Calculated properties

compound; space group; system; method; remark; result; measured
NaCaTlSn; F-43m; -; rev-vdW-DF2; -; atomic volume 27.5 Å³/atom; -
TlAlPAs; I41md; -; PBEsol+D3; -; "reflectivity at 589 nm 57.56 %; index of refraction at 589 nm 3.673; extinction coefficient κ (λ = 589 nm) 3.575; index of refraction at 193 nm 1.043; extinction coefficient κ (λ = 193 nm) 2.548"; -
Ni2Se3; Cmcm; -; LDA; doubtful: it includes the strain energy of another functional's geometry; heat of formation -0.20 eV/atom; -
Ag3Pd5; C2/m; C2/m ordering, 54% unlike pairs; HSE06; doubtful: the average over energy may be far from the value at the Fermi level itself, and can even change the other way; density of states within about 0.2 eV of the Fermi energy 0.482 states/eV per atom; -
ordered Al0.625Ga0.375P0.5As0.5; Cm; -; HSE06; -; calculated energy band gap 1.09 eV; -
LaPdSi2; Cmcm; -; HSE06; -; "G_VRH 58.42 GPa; VRH-averaged elastic modulus E 149.6 GPa; polycrystalline Poisson's ratio ν (Hill average) 0.281; longitudinal acoustic velocity (polycrystalline average) 5.459 km s⁻¹; aggregate shear-wave velocity VS 3.014 km s⁻¹; Debye temperature from elastic wave velocities 371.7 K"; -
TiPt3Au2; Cmmm; -; EAM (force field); without LO-TO splitting; highest-frequency Γ mode without LO–TO splitting 217 cm⁻¹; -
IrSbTe; P213; +2% biaxial strain in the (111) plane; MACE-MPA-0+D3(BJ) (machine-learned potential); -; "strain energy 13.12 meV per atom; avg. in-plane stress (+ = tension) 4.600 GPa"; -
ordered GaP0.6As0.4; C2; sheared by +1.12% between the [010] and [001] axes; HSE06; -; "average nearest-neighbour interatomic distance 2.384 angstrom; distance from arsenic to the closest atom in its first coordination shell 2.443 angstrom; first-shell As bond distance (max.) 2.458 angstrom"; -
NiMn2TiO6; R3; -; r2SCAN; without LO-TO splitting; highest-frequency Γ mode without LO–TO splitting 659 cm⁻¹; -
Cs3RbOI2; Immm; +1% equibiaxial strain in (001); PBE0; -; calculated energy band gap 2.71 eV; -
Lu2AlNbO7; Cm; ε_biax = +1.6% in the (001) plane, all other strains zero; vdW-DF-cx; doubtful; me* 2.54 m0; -
NaNCO; R3m; -; CHGNet 0.3.0 (machine-learned potential); -; atomic volume 14.7 Å³/atom; volume = 13.93 Å³/atom (diffraction)
PbCrF6; I4/mmm; constrained to the PbMoF6 lattice; r2SCAN; doubtful; maximum atom-resolved spin moment 1.778 Bohr magnetons; -
Pt2Ni3; I4/mmm; constrained to the Pt2Ag3 lattice; rev-vdW-DF2+SOC; -; "density of states within about 0.2 eV of the Fermi energy 1.786 states/eV per atom; maximum atom-resolved spin moment 0.776 Bohr magnetons; largest orbital moment magnitude on any atom 0.102 Bohr magnetons"; -
InAl2P2Bi; Imm2; on the lattice of InAl2P2Sb; HSE06; -; calculated energy band gap 0.53 eV; -
CoPd4Ni2Cu; P4mm; -; PBEsol; -; wavenumber of the lowest-lying optical phonon at the Brillouin zone centre (negative if imaginary) 68.97 cm⁻¹; -
C2H2N6O4; P21/c; at 6 GPa; rVV10; -; atomic volume 9.0 Å³/atom; C2H2N6O4 (P21/c) at ambient pressure: volume = 11.47 Å³/atom (293 K, diffraction)
NaLi2InF6; R3; -; GW (G0W0@r2SCAN); -; calculated energy band gap 9.48 eV; -
Ni5AuIn9; P31m; -; AM05; doubtful: it includes the strain energy of another functional's geometry; heat of formation -0.11 eV/atom; -
Ti3NbRu2; P4/mmm; -; HSE06; -; calculated energy band gap 0.00 eV; -
C8H10N2O6; P1; +2.4% uniaxial strain along [100], other dimensions held; M11; -; calculated energy band gap 9.83 eV; -
Ga5N4P; I-4m2; +0.5% equibiaxial strain in (001); PBEsol; -; atomic volume 12.9 Å³/atom; -
V2S5; P21/m; +1% axial strain in the [010] direction; r2SCAN+D3(BJ); -; first-shell V bond distance (max.) 2.608 angstrom; -